Computed values

Within r2SCAN+U, Cs2 F6 Fe1 V1 (Fm-3m, cubic) is found to have an E_form of -2.89 eV atom⁻¹. Ba1 Sb2 Ti2 (I4/mmm, tetragonal) was studied in DFT (PBE), where its density equals 5.74 g/cm^3, its energy relative to the most stable decomposition products equals 93 meV per atom, its crystal binding energy relative to isolated atoms equals 4.18 eV atom⁻¹ and its total density of states (TDOS) at E_F equals 1.17 per eV per atom. La1 Sr1 Te2 (R-3m, rhombohedral) was studied in DFT (PBE), where its total magnetic moment per atom equals 0.00 μ_B/atom. Cd1 Lu2 (P63/mmc, hexagonal) was studied in r2SCAN meta-GGA, where its average volume per atom equals 25.7 Å³ per atom. In1 N5 Y4 (R-3m, rhombohedral) was studied in HSE06 hybrid DFT, where its calculated energy gap equals 1.64 eV. Ac2 Mn1 Mo1 O6 (P-1, triclinic) was studied in r2SCAN+U, where its total magnetic moment per atom equals 0.00 μ_B/atom. Within r2SCAN meta-GGA, Sc2RhSi2 (C2/m) is found to have a density of 4.86 g/cm^3, an energy relative to the most stable decomposition products of 18 meV per atom, a crystal binding energy relative to isolated atoms of 5.61 eV atom⁻¹ and a total density of states (TDOS) at E_F of 0.50 per eV per atom. Within DFT (PBE), PbGeF6 (R-3m) is found to have an average volume per atom of 13.6 Å³ per atom. Measurements on W5Si3 (I4/mcm) find a density of 14.4 g/cm³ (298 K). Within r2SCAN meta-GGA, tetragonal pentatungsten trisilicide is found to have a density of 14.59 g/cm^3, an energy relative to the most stable decomposition products of 18 meV per atom, a crystal binding energy relative to isolated atoms of 6.89 eV atom⁻¹ and a total density of states (TDOS) at E_F of 0.46 per eV per atom. Cu1 F7 Sb1 (Imma, orthorhombic) was studied in DFT (PBE), where its density equals 3.30 g/cm^3, its energy relative to the most stable decomposition products equals -20 meV per atom and its crystal binding energy relative to isolated atoms equals 3.59 eV atom⁻¹. Hf1 La3 Sb5 (P63/mcm, hexagonal) was studied in r2SCAN meta-GGA, where its density equals 7.72 g/cm^3, its energy relative to the most stable decomposition products equals -18 meV per atom, its crystal binding energy relative to isolated atoms equals 4.63 eV atom⁻¹ and its total density of states (TDOS) at E_F equals 0.30 per eV per atom. gallium antimonate (GaSbO4) (I41md, tetragonal) was studied in HSEsol, where its total magnetic moment per atom equals 0.00 μ_B/atom. manganese(III) oxide (Mn2O3) (C2/c, monoclinic) was studied in r2SCAN+U, where its total magnetic moment per atom equals 1.60 μ_B/atom. Fe1 Mg4 O5 (P-1, triclinic) was studied in r2SCAN+U, where its total magnetic moment per atom equals 0.00 μ_B/atom. Cl3 Pd1 Tl1 (Cmcm, orthorhombic) was studied in HSE06 hybrid DFT, where its average volume per atom equals 25.1 Å³ per atom. Experiment gives GeI2 (P-3m1) a band gap of 2.59 eV (optical measurement). CdI2-type germanium diiodide was studied in HSE06 hybrid DFT, where its calculated energy gap equals 2.59 eV. Within r2SCAN+rVV10, Ba4 In1 Sb1 Te4 (P3m1, trigonal) is found to have a density of 5.18 g/cm^3 and a crystal binding energy relative to isolated atoms of 4.07 eV atom⁻¹. Be1 Ge1 Ta1 (P63/mmc, hexagonal) was studied in r2SCAN meta-GGA, where its modulus of rigidity equals 97.2 GPa and its elastic modulus equals 247 GPa. vanadyl arsenate (VO(AsO4)) (Cc, monoclinic) (NM calculation) was studied in r2SCAN meta-GGA, where its E_form equals -1.85 eV atom⁻¹. Gd2 H3 S3 Sc1 (P-62m, hexagonal) was studied in r2SCAN meta-GGA, where its average volume per atom equals 14.6 Å³ per atom. Within r2SCAN meta-GGA, Eu1 Ge2 Ni2 (I4/mmm, tetragonal) is found to have a largest atom-resolved magnetic moment of 6.71 Bohr magnetons, a μ_0M_s of 0.00 T, a magnitude of the spin polarization at the Fermi level of 0.0 % and an energy change from FM to the most stable non-FM ordering of -14 meV per magnetic atom. Within r2SCAN meta-GGA, Co9 H1 (C2/m, monoclinic) is found to have a density of 9.00 g/cm^3, a crystal binding energy relative to isolated atoms of 4.44 eV atom⁻¹ and a total density of states (TDOS) at E_F of 0.80 per eV per atom. Ag3 Cs4 F8 (I4/mmm, tetragonal) was studied in DFT (PBE), where its largest atom-resolved magnetic moment equals 0.39 Bohr magnetons, its μ_0M_s equals 0.00 T and its energy change from FM to the most stable non-FM ordering equals -9 meV per magnetic atom. Within r2SCAN+rVV10, lithium hexafluorobismuthate (LiBiF6) (R-3, rhombohedral) is found to have an E_form of -2.39 eV atom⁻¹. Within HSE06 hybrid DFT, F3 Ir1 Te6 (R-3c, rhombohedral) is found to have a calculated smallest direct gap of 1.95 eV. Within DFT (PBE), B4 N1 Sm3 (R-3m, rhombohedral) is found to have a density of 7.66 g/cm^3, an energy relative to the most stable decomposition products of 127 meV per atom and a total density of states (TDOS) at E_F of 0.33 per eV per atom. Within r2SCAN meta-GGA, B2 Fe1 Ni1 (Amm2, orthorhombic) is found to have a modulus of rigidity of 155 GPa and an elastic modulus of 388 GPa. Co2 Cu1 Se2 (I4/mmm, tetragonal) was studied in r2SCAN meta-GGA, where its E_form equals -0.01 eV atom⁻¹. In experiments on MnI2 (P-3m1), the band gap is 4.4 eV (film, 1 layer, scanning tunnelling microscopy and spectroscopy). Within r2SCAN+U, MnI2 (Pnnm) is found to have a calculated smallest direct gap of 2.80 eV. Within r2SCAN meta-GGA, Ca2 Ge1 Ni1 (Cmcm, orthorhombic) is found to have a density of 4.09 g/cm^3, an energy relative to the most stable decomposition products of 94 meV per atom, a crystal binding energy relative to isolated atoms of 3.63 eV atom⁻¹ and a total density of states (TDOS) at E_F of 0.29 per eV per atom. Within DFT (PBE), MgAgAs-type ErPtSb is found to have an E_form of -1.21 eV atom⁻¹. Co2 Ge3 S3 (R-3, rhombohedral) was studied in DFT (PBE), where its total magnetic moment per atom equals 0.00 μ_B/atom.